| formula | symmetry | system | method | remark | result | experiment |
|---|---|---|---|---|---|---|
| In2GaAsSb2 | Imm2 | - | PET-MAD-S 1.6 (machine-learned potential) | - | lowest optical phonon at the zone centre (negative if imaginary) 46.87 cm⁻¹; mean lattice thermal conductivity at 300 K 10.06 W/(m K); mean lattice thermal conductivity at 300 K with a single isotope of each element 10.12 W/(m K) | - |
| TiAg3 | P6_3/mmc | - | LDA | - | magnetic moment 0.06 μB per atom | - |
| Hf2SSe3 | C2/m | - | HSE06+D3(BJ) | - | calculated smallest direct gap 1.277 eV | Hf2SSe3 (alloy, P-3m1): band gap 1.35 eV (300 K, optical absorption edge) |
| Cu3VSSe3 | R3m | - | PBEsol | - | formation energy -0.51 eV per atom | - |
| La2Sc2InN5 | R3m | - | PET-OMat-S (machine-learned potential) | - | formation energy -1.16 eV per atom | - |
| ordered K0.5Na0.5CN | Pmc2_1 | - | r²SCAN | - | mean electronic relative permittivity 1.614; long-wavelength refractive index (mean over directions) 1.271 | K0.5Na0.5CN (phase not stated): refractive index 1.465 (at 589 nm) |
| SrZrO2Se | P4mm | - | PET-OMAD-S (machine-learned potential) | - | volume 19.0 Å³ per atom | - |
| BaSrBiAsO6 | R3 | - | PET-OMat-S (machine-learned potential) | without LO-TO splitting | highest zone-center phonon 647 cm⁻¹ | - |
| tungsten | Pm-3n | -1.2% biaxial strain parallel to (110) | r²SCAN | without LO-TO splitting | highest zone-center phonon 262 cm⁻¹ | - |
| Co4NbV3 | I4/mmm | - | AM05 | - | density of states within about 0.2 eV of the Fermi level 1.147 states/eV per atom | - |
| CaAl3Zn | I4mm | - | r²SCAN | - | phonon-limited resistivity at 300 K 10.6 μΩ cm | - |
| YNi2Ga | R-3m | - | PBEsol | - | resistivity times mean free path, ρλ (mean over directions) 9.034 10⁻¹⁶ Ω m²; resistivity times mean free path, ρλ (in the basal plane) 7.401 10⁻¹⁶ Ω m²; resistivity times mean free path, ρλ (along c) 16.17 10⁻¹⁶ Ω m²; Poisson's ratio (Hill average) 0.306; longitudinal speed of sound in a polycrystal 4.789 km/s; transverse speed of sound in a polycrystal 2.531 km/s | - |
| tantala | Cmmm | optimized from a Cmmm geometry | HSE06 | - | calculated smallest direct gap 4.288 eV | Ta2O5 (Amm2): band gap 4.0 eV (powder, diffuse reflectance) |
| Au4AgSn3 | Pmm2 | - | rSCAN | doubtful: it includes the strain energy of another functional's geometry | formation energy -0.08 eV per atom | - |
| In3Al3Sb2As4 | P3m1 | at 4 GPa | r²SCAN | without LO-TO splitting | highest zone-center phonon 393 cm⁻¹ | - |
| ordered W0.625Mo0.375 | Im-3m | fixed Ta5Mo3 cell | r²SCAN | - | density of states within about 0.2 eV of the Fermi level 0.459 states/eV per atom | - |